{"compound": "Y2H2SeS3", "space_group": "Pm", "system": "uniaxial strain ε = +1.5% along [010]", "method": "PET-OMat-S+D3(BJ) (machine-learned potential)", "strain energy per atom [meV atom⁻¹]": 1.060, "uniaxial normal stress (compression negative) [GPa]": 1.053}
{"compound": "Fe3Al2Ge", "space_group": "P-3m1", "method": "PBEsol", "formation enthalpy [eV/atom]": -0.33}
{"compound": "LiHfNO", "space_group": "P-6m2", "method": "PBEsol", "remark": "doubtful: two programs disagree under PBEsol", "single-crystal elastic constant C33 [GPa]": 506.5}
{"compound": "WRu2Ni", "space_group": "P4/mmm", "system": "-1% uniaxial strain along [001]", "method": "PBEsol", "remark": "without LO-TO splitting", "highest-frequency Γ mode without LO–TO splitting [cm⁻¹]": 236}
{"compound": "NaAgPtF6", "space_group": "P312", "method": "r2SCAN", "density ρ [g/cc]": 5.426, "mean nearest-neighbour distance [Å]": 2.053, "lattice parameter a [Å]": 5.855, "c [Å]": 4.536, "mean bond length between the Na site and its 6 nearest neighbours [Å]": 2.421}
{"compound": "orthorhombic nickel germanide", "space_group": "Pnma", "system": "(001)-plane biaxial strain: -3%", "method": "LAK", "DOS within ~0.2 eV of E_F [states/eV per atom]": 0.335}
{"compound": "CuIr3", "space_group": "Cmmm", "method": "SevenNet-l3i5 (machine-learned potential)", "atomic volume [Å3/atom]": 14.0}
{"compound": "Y3RuNi2", "space_group": "P4/mmm", "method": "MACE-MPA-0 (machine-learned potential)", "single-crystal elastic constant C44 [GPa]": 31.96, "Poisson's ratio ν_H in the Hill approximation": 0.312, "isotropic aggregate V_P [km s⁻¹]": 4.484, "polycrystalline transverse sound velocity [km s⁻¹]": 2.345, "elastic-constant Debye temperature T_D [K]": 289.0}
{"compound": "Hf6Nb2CrIn3", "space_group": "Cmmm", "method": "optPBE-vdW", "DOS within ~0.4 eV of E_F [states/eV per atom]": 0.901}
{"compound": "Fe2Ni3Ag", "space_group": "P4/mmm", "method": "r2SCAN", "remark": "doubtful: it relaxed to a cell whose proportions differ from the given one's by over 8%", "polycrystalline transverse sound velocity [km s⁻¹]": 2.387, "elastic-constant Debye temperature T_D [K]": 347.0}
{"compound": "TiOsIrAl", "space_group": "F-43m", "method": "PBEsol", "softest optical mode frequency at q = 0 (negative if unstable) [cm⁻¹]": 190.0}
{"compound": "GdVO4", "space_group": "P4/nbm", "method": "PBEsol", "atomic volume [Å3/atom]": 11.8, "experimental value": "GdVO4 (I41/amd): volume = 13.86 Å³/atom (293 K, diffraction)"}
{"compound": "LaRh2Si2N", "space_group": "I4/mmm", "method": "MACE-MPA-0 (machine-learned potential)", "formation enthalpy [eV/atom]": -1.18}
{"compound": "β-strontium cyanamide", "method": "RPA@r2SCAN", "formation enthalpy [eV/atom]": -0.88, "experimental value": "SrCN2 (phase not stated): formation enthalpy = -0.786 eV/atom (298 K)"}
{"compound": "TaPt", "space_group": "P4/mmm", "method": "AM05", "DOS within ~0.4 eV of E_F [states/eV per atom]": 0.589}
{"compound": "calcium trisulfide (CaS3)", "space_group": "Aea2", "method": "WC", "calculated band gap [eV]": 0.79}
{"compound": "Sc6NiRu2Ir3", "space_group": "C2/m", "system": "uniaxial strain ε = +1% along [010]", "method": "r2SCAN", "DOS within ~0.4 eV of E_F [states/eV per atom]": 0.331, "strain energy per atom [meV atom⁻¹]": 1.120, "uniaxial normal stress (compression negative) [GPa]": 2.129}
{"compound": "two-layer pseudowollastonite (CaSiO3)", "space_group": "C2/c", "system": "+1% biaxial strain in the (001) plane", "method": "MACE-MPA-0 (machine-learned potential)", "atomic volume [Å3/atom]": 13.9, "experimental value": "unstrained CaSiO3 (C2/c): volume = 13.27 Å³/atom (diffraction)"}
{"compound": "Cd2Pb2SSe3", "space_group": "P3m1", "method": "TASK", "harmonic mean of the directional hole effective masses [m0]": 0.820}
{"compound": "ordered In0.25Al0.75P0.75Sb0.25", "space_group": "Pmm2", "method": "LAK", "remark": "doubtful: it includes the strain energy of another functional's geometry", "formation enthalpy [eV/atom]": -0.49}
{"compound": "aluminum monoxycarbide (Al2CO)", "space_group": "R-3m", "system": "under 3 GPa pressure", "method": "PET-OMAD-S+D3(BJ) (machine-learned potential)", "average κ_L at room temperature [W/mK]": 22.34, "lattice thermal conductivity perpendicular to the c axis at room temperature [W/mK]": 24.02, "lattice contribution to the c-axis thermal conductivity at room temperature [W/mK]": 18.95, "κ_l,avg (300 K, no isotope scattering) [W/mK]": 22.36}
{"compound": "ordered Ga0.5Al0.5N", "space_group": "R3m", "system": "uniaxial strain ε = -1% along [11-20]", "method": "r2SCAN", "calculated minimum direct energy gap [eV]": 3.174}
{"compound": "V2Os", "space_group": "P-3m1", "method": "HSE06", "DOS within ~0.2 eV of E_F [states/eV per atom]": 0.331, "G_Hill [GPa]": 151.5, "aggregate Young's modulus Y (VRH) [GPa]": 388.5, "single-crystal elastic constant C11 [GPa]": 490.6, "single-crystal elastic constant C12 [GPa]": 187.4, "single-crystal elastic constant C13 [GPa]": 212.6}
{"compound": "GaAl3InBAs6", "space_group": "Cm", "method": "PBEsol", "formation enthalpy [eV/atom]": -0.18}